Calculated properties

## PdMoWV (P4mm, #99), ordered P4mm structure with 29% unlike-atom pairs
r2SCAN+SOC results
remark: doubtful: it includes the strain energy of another functional's geometry
ΔE vs. I4mm order: -22.10 meV atom⁻¹

## Co2Pt (C2/m), spins up-down-up-down
GGA-PBEsol results
magnetization M: 0.0 μB per atom

## Ga2Co21B6 (Fm-3m, #225), under 2 GPa pressure
GGA-PBEsol results
magnetization M: 0.7 μB per atom

## C11H17NO3 (P1, #1), under 4 GPa pressure
HSE06+D3(BJ) results
remark: doubtful: the cell isn't fully relaxed
atomic volume: 7 Å3/atom
expt.: C11H17NO3 (P1) at ambient pressure: volume = 8.79 Å³/atom (150 K, diffraction)

## NbMn2MgO6 (P1, #1)
HSE results
Debye characteristic temperature from elastic data: 549.1 K

## Co4EuP3 (P4/mmm, #123)
optPBE-vdW results
formation enthalpy: -0.8 eV per atom

## MoTiNbS6 (P3m1, #156), (0001) in-plane biaxial strain of +2%, no out-of-plane cell relaxation
rVV10 results
remark: doubtful: the average over energy may be far from the value at the Fermi level itself, and can even change the other way
average DOS within approximately ±0.2 eV of the Fermi level: 0.560 states/eV per atom

## Au2NiPd3 (P4/mmm, #123), spins antiparallel between neighbouring (110) planes
GGA-PBEsol results
magnetization M: 0.0 μB per atom

## alpha-Ti
HSEsol results
computed energy gap: 0.0 eV
expt.: band gap = 0 eV (a metal, no gap)

## RhCuCs2F6 (Fm-3m, #225)
WC results
orientationally averaged effective hole mass (harmonic average): 1.157 m0

## SbGaO3 (P4mm, #99)
RPA@r2SCAN results
formation enthalpy: -1.6 eV per atom

## Pb2Ge3Se5 (R-3m, #166)
PET-MAD-S 1.6 (machine-learned potential) results
elastic stiffness constant C44: 46.70 GPa
νH: 0.259
longitudinal wave velocity of the polycrystalline aggregate: 3.784 km s⁻¹
vt (polycrystal): 2.157 km s⁻¹
Debye characteristic temperature from elastic data: 243.2 K

## C28H15N5 (P-1, #2), under 1 GPa pressure
optB86b-vdW results
average DOS within approximately ±0.4 eV of the Fermi level: 0.100 states/eV per atom

## TlHgN3O6 (R3, #146)
HSE results
electron band mass: 0.46 m0

## RuOCl2 (Immm, #71), under 6 GPa pressure
rVV10 results
average DOS within approximately ±0.2 eV of the Fermi level: 0.260 states/eV per atom
average Fermi velocity: 6.829 10⁵ m/s

## ZnHg2Pb3Te6 (Cm, #8)
HSE results
computed min. direct gap: 1.477 eV

## AuNaF4 (P4/mmm, #123)
GGA-PBEsol results
average DOS within approximately ±0.2 eV of the Fermi level: 0.164 states/eV per atom

## CuAgN2C2O2 (P-1), P-1 order with 0% unlike pairs
r2SCAN+D3(BJ) results
atomic volume: 12 Å3/atom

## PdK2F6 (Fm-3m, #225)
r2SCAN+SOC results
electron band mass: 2.22 m0

## Mg3Pt2Sn4 (C2/m)
r²SCAN results
average nearest-neighbor distance at the 10-coordinate Sn site: 3.056 angstrom

## BiZn2Na2As (P-4m2, #115)
r²SCAN results
formation enthalpy: -0.3 eV per atom

## ZnMgO2 (Pmmn, #59)
GGA-PBEsol results
atomic volume: 10 Å3/atom

## MnNi5Cu2 (I4/mmm)
GGA-PBEsol results
average DOS within approximately ±0.2 eV of the Fermi level: 1.121 states/eV per atom
spin polarization near the Fermi level: -7.23 %
maximum local spin moment: 2.994 Bohr magnetons

## InGaS2 (R-3m, #166)
GGA-PBEsol results
GH: 19.93 GPa
aggregate Young's modulus Y (VRH): 53.80 GPa
elastic stiffness constant C11: 98.62 GPa
elastic stiffness constant C12: 43.61 GPa
elastic stiffness constant C13: 42.71 GPa
elastic stiffness constant C33: 84.72 GPa